We ran r2SCAN on K4Ag3O4 in I4/mmm and found that its mean atomic volume is 22 Å^3/atom. When RaCa(CO3)F2 in P63/mmc is calculated with PBEsol, the enthalpy of formation is -2.9 eV per atom. We ran r²SCAN+rVV10 on CsSnI2Br in Pnma and found that its net spin moment is 0.0 μ_B/atom. When NaBiW2O8 (alloy, I41/a) is measured, the band gap is 3.6 eV (10 K, optical transmission). We ran HSE06 on NaBiW2O8 in I-4 and found that its computed energy band gap is 4.2 eV. We ran r²SCAN+rVV10 on ZnAlS2Br in P3m1 and found that its enthalpy of formation is -1.0 eV per atom. We ran PBEsol+DMFT at 600 K with a fixed double counting on Fe3Co2 in R-3m (double counting: fixed, kelvin: 600) and found that its magnetic-ion PDOS normalized to the total DOS at the poorer DMFT gap edge (0 when the gap is absent or determined by a wide band) is 0.0 %. When CoPdCl4 in P2/m is calculated with r²SCAN+U, the mass per unit volume is 3.74 g/cm^3 and the E_compound − E_competing phases is 43 meV/atom. We ran r2SCAN on MnCoSi2 in P21 and found that its mean atomic volume is 11 Å^3/atom. When TiMnPd in P4/nmm is calculated with r2SCAN, the mass per unit volume is 7.56 g/cm^3, the E_compound − E_competing phases is 25 meV/atom, the E_coh is 4.42 eV per atom and the N(EF) is 0.52 per eV per atom. We ran r2SCAN on Be5Cl4F6 in P-4 and found that its net spin moment is 0.0 μ_B/atom. We ran PBEsol on zinc-blende MgSe in F-43m and found that its mean atomic volume is 26 Å^3/atom. When Na3Li7S5 in I4mm is calculated with r²SCAN+rVV10, the enthalpy of formation is -1.4 eV per atom.